{"compound": "zinc oxide (ZnO)", "method": "B3LYP", "remark": "the highest of several in any direction", "ω_LO(Γ) [cm⁻¹]": 571, "experiment": "zone-centre LO phonon 583 cm⁻¹ (wurtzite, E1, bulk sample, Raman spectroscopy)"}
{"compound": "B₁₂Ga₃IK₃S₁₂Sm", "space_group": "P6₃22", "method": "r2SCANh", "volume per atom [Å³ per atom]": 21.0, "experiment": "volume 21.05 Å³/atom (293 K, diffraction)"}
{"compound": "body-centered orthorhombic beryllium hydride", "method": "BEEF-vdW", "effective isotropic shear modulus μ [GPa]": 21.3, "polycrystalline Young's modulus E [GPa]": 48.5, "effective isotropic Poisson ratio": 0.139, "single-crystal elastic constant C11 [GPa]": 41.6, "single-crystal elastic constant C12 [GPa]": 0.3, "single-crystal elastic constant C13 [GPa]": 0.7}
{"compound": "Mo2N", "space_group": "I41/amd", "method": "AM05", "volume per atom [Å³ per atom]": 11.7, "experiment": "volume 11.76 Å³/atom (diffraction)"}